Simulation summary

Stillinger-Weber (force field) predicts that Cd₆S₂SeTe₃ (Cm) ((001) in-plane biaxial strain of +1%) has a cell volume per atom of 30.0 Å³ per atom.
PET-OMAD-S+D3(BJ) (machine-learned potential) predicts that C₄Cl₃CoO₄Pb (R3) has a cell volume per atom of 19.7 Å³ per atom.
DFT (LDA) predicts that BSeS (P-1) has a cell volume per atom of 20.6 Å³ per atom.
r²SCAN+rVV10 gives FePO₄ (I4₁/a) (pressurized to 6 GPa) a cell volume per atom of 8.8 Å³ per atom. In the lab, FePO4 (P3121) at ambient pressure shows a volume of 13.62 Å³/atom (173 K, diffraction).
DFT-PBEsol predicts that Pb₂Zn₂STe₃ (C2/m) has a cell volume per atom of 29.0 Å³ per atom.
PET-OMat-S (machine-learned potential) predicts that Al₄As₃Sb (R3m) has a cell volume per atom of 25.1 Å³ per atom.
DFT-r2SCAN gives TaW2Ti4Mo2 (C2/m) a cell volume per atom of 16.3 Å³ per atom.
DFT-r2SCAN gives Pb₂CdSnTe₄ (R3m) (pressurized to 1.5 GPa) a cell volume per atom of 31.5 Å³ per atom.
DFT-PBEsol predicts that Ag₂HgSiSe₂Te₂ (Pm) (-2.4% [001] uniaxial strain) has a cell volume per atom of 27.4 Å³ per atom.
MACE-MPA-0 (machine-learned potential) predicts that NiNb (Pm-3m) has a cell volume per atom of 14.8 Å³ per atom.
DFT-HSE06 gives MgLa2GeO6 (R-3) (-1% biaxial strain in the (0001) plane) a cell volume per atom of 11.5 Å³ per atom.
DFT-PBEsol predicts that K₂HfTaO₆ (P4/mmm) has a cell volume per atom of 13.4 Å³ per atom.
MACE-MPA-0 (machine-learned potential) predicts that TiV4 (Fmmm) has a cell volume per atom of 14.0 Å³ per atom.
PET-OMat-S (machine-learned potential) gives CsErS₂ (P6₃/mmc) (remark: not the ground state) a cell volume per atom of 28.8 Å³ per atom.
optPBE-vdW gives ScSbS (P4/nmm) a cell volume per atom of 22.3 Å³ per atom.
DFT-HSE06 predicts that Pt2Si (Fm-3m) has a cell volume per atom of 15.3 Å³ per atom. In the lab, Pt2Si (I4/mmm) shows a volume of 15.49 Å³/atom (diffraction).